| crystal | space group | case | method | remark | result | expt. |
|---|---|---|---|---|---|---|
| MnS6F2 | C2/m, No. 12 | biaxially strained by -3.6% in the (010) plane, cell otherwise fixed | rev-vdW-DF2 | - | magnetic moment per atom 0.56 μ_B/atom | - |
| W2Zr2Se3Te5 | P3m1, No. 156 | in the W2Mo2Se3Te5 lattice | HSEsol | - | calculated energy band gap 0.00 eV | - |
| FePt3 | I4/mmm, No. 139 | (001) in-plane biaxial strain of -0.75% | r2SCAN+rVV10 | - | atomic volume 14.5 Å³ per atom | unstrained FePt3 (Pm-3m): volume = 14.42 Å³/atom (diffraction) |
| SbGaO3 | Pm-3m | - | DFT-PBEsol | - | atomic volume 11.2 Å³ per atom | - |
| ZrNiAgSi2 | I-4m2, No. 119 | - | DFT-HSE06 | - | calculated energy band gap 0.00 eV | - |
| Mo2GaC MAX phase | P63/mmc | +1.5% uniaxial strain along [11-20] | PET-MAD-S 1.6 (machine-learned potential) | - | atomic volume 13.4 Å³ per atom | - |
| V3Ru2 | C2/m, No. 12 | - | DFT-HSE06 | - | calculated energy band gap 0.00 eV | - |
| dimanganese nitride (Mn2N) | P-31m, No. 162 | magnetic moments in a 120° arrangement | AM05 | doubtful: it includes the strain energy of another functional's geometry | energy relative to the solution from a ferromagnetic initial guess -10.79 meV per Mn atom | - |
| LiAgGaBO4 | I-4, No. 82 | - | DFT-HSE06 | - | calculated energy band gap 2.96 eV | - |
| CsTcBr6 | R-3m, No. 166 | - | PET-MAD-S 1.6 (machine-learned potential) | - | atomic volume 34.7 Å³ per atom | - |
| MnPd6In | I4mm | - | EV93 | - | magnetic moment per atom 0.58 μ_B/atom | - |
| InGa3Al3P7 | R3m, No. 160 | - | DFT-PBEsol | - | Debye characteristic temperature from elastic data 433.1 K; harmonic mean of the directional hole effective masses 0.347 m_0 | - |
| UWN4 | P4/mmm, No. 123 | - | SevenNet-l3i5 (machine-learned potential) | - | atomic volume 11.1 Å³ per atom | - |
| Sc2BiSbSe6 | Cm, No. 8 | applied [001]–[010] shear of +3% | HSE06+D3 | doubtful: the k-points may have missed a band edge, or a crossing of bands | calculated energy band gap 1.45 eV | - |
| Y4Pt4Ga | C2/m, No. 12 | - | HSE03 | - | calculated energy band gap 0.00 eV | - |
| PbTiP2O8 | C2/m, No. 12 | - | DFT-HSE06 | - | calculated energy band gap 4.16 eV | - |
| Ge4Si7C | P3m1, No. 156 | biaxially strained by +1.5% in the (0001) plane, cell otherwise fixed | DFT-r2SCAN | - | total energy per atom referenced to zero strain 6.065 meV atom⁻¹; average in-plane stress (tensile positive) 3.245 GPa | - |
| CsKH2I4 | I422, No. 97 | - | TPSSh | - | calculated energy band gap 4.66 eV | - |
| HfRuFeGe | F-43m | - | DFT-HSE06 | - | calculated energy band gap 1.28 eV | - |
| Hf2Mn3Fe | R-3m, No. 166 | biaxially strained by +2.25% in the (10-10) plane, cell otherwise fixed | DFT-PBEsol | - | degree of spin polarisation around E_F 14.68 %; largest single-site spin moment (m_max) 1.629 Bohr magnetons; average in-plane stress (tensile positive) 9.563 GPa | - |
| CrCd3Te4 | P-43m, No. 215 | in the CrCu3Te4 lattice | DFT-PBEsol | - | mean nearest-neighbor separation 2.715 Å; average distance from the Cd site to its 4 nearest neighbors 2.688 Å | - |
| Ga5PAs3Sb | Imm2, No. 44 | - | PET-OMAD-S (machine-learned potential) | - | lowest optical phonon frequency at Γ (imaginary shown as negative) 51.42 1/cm | - |
| CaZnO2 | Pmmn, No. 59 | - | MACE-MPA-0 (machine-learned potential) | - | atomic volume 12.1 Å³ per atom | - |
| SrCd2Bi2 | P-3m1, No. 164 | - | MACE-MPA-0 (machine-learned potential) | without LO-TO splitting | top zone-centre optical mode 101 1/cm | - |